Calculated properties

Rb6CaO4 (P63mc, No. 186) | r2SCAN | V/N 22.9 Å³/atom
double perovskite Bi2FeCrO6 | r2SCAN+U | V/N 12.3 Å³/atom
FrAmS2 (R-3m) | r2SCAN+rVV10 | V/N 30.9 Å³/atom
Tl2HgUS4 (P2/m, No. 10) | r2SCAN+rVV10 | V/N 29.4 Å³/atom
La6As5Te (C2/m, No. 12) | r2SCAN+rVV10 | V/N 30.1 Å³/atom
Na2CeYF8 (I-4m2, No. 119) | r2SCAN+U | V/N 13.9 Å³/atom
TiRh2P12 (C2/c) | r2SCAN | V/N 15.8 Å³/atom
orthorhombic perovskite SrRhO3 | r2SCAN | V/N 12.1 Å³/atom
CrO3 (Ama2, No. 40) | r2SCAN+rVV10 | V/N 13.7 Å³/atom; vs expt.: volume 14.71 Å³/atom (diffraction)
BaAu4Sn4 (C2/m) | r2SCAN | V/N 26.3 Å³/atom
Li4U3NpS8 (R-3m) | r2SCAN | V/N 21.3 Å³/atom
In2Sn3Cl8 (C2/m, No. 12) | r2SCAN+rVV10 | V/N 31.1 Å³/atom
LaAgHg (P-6m2, No. 187) | r2SCAN | V/N 25.4 Å³/atom
HfPdAs (I4/mmm, No. 139) | r2SCAN | V/N 17.1 Å³/atom
CaMgRhIn3 (Pmma, No. 51) | r2SCAN | V/N 22.3 Å³/atom
ZrTi2Ni3PdAs4 (Pm, No. 6) | r2SCAN | V/N 15.5 Å³/atom
BaSrCuO3 (Imm2, No. 44) | r2SCAN | V/N 15.8 Å³/atom
FrRbAs3 (Fmmm, No. 69) | r2SCAN+rVV10 | V/N 37.7 Å³/atom
Pd7SnP2Te2 (I4/mmm, No. 139) | r2SCAN | V/N 18.6 Å³/atom
Li4Ni2OF7 (Cm, No. 8) | r2SCAN+U | V/N 10.2 Å³/atom
SrCu(CO3)2 (P-1, No. 2) | r2SCAN | V/N 11.8 Å³/atom
Sr2MnNi3Ge4 (P-4m2, No. 115) | r2SCAN | V/N 17.9 Å³/atom
Rb2BaPu2O7 (I4/mmm, No. 139) | r2SCAN+U | V/N 17.9 Å³/atom
YNi4Ga (P-6m2) | r2SCAN | V/N 13.9 Å³/atom
Ge2ON2 (Imm2) | r2SCAN | V/N 13.8 Å³/atom; vs expt.: Ge2ON2 (Cmc21): volume 13.68 Å³/atom (diffraction)
Ca2RuP4 (Pbca) | r2SCAN | V/N 19.3 Å³/atom
RbAg3Te2 (C2/m, No. 12) | r2SCAN+rVV10 | V/N 28.1 Å³/atom; vs expt.: volume 28.47 Å³/atom (diffraction)
Mg3Pd2PtZn3 (P-62m, No. 189) | r2SCAN | V/N 15.5 Å³/atom
TeS (P212121, No. 19) | r2SCAN+rVV10 | V/N 32.3 Å³/atom
FeAs3O9 (Cc, No. 9) | r2SCAN+U | V/N 13.8 Å³/atom
C11H12N4O (P-1) | r2SCAN+rVV10 | V/N 8.9 Å³/atom
Na3LiU3S8 (R-3m) | r2SCAN | V/N 24.0 Å³/atom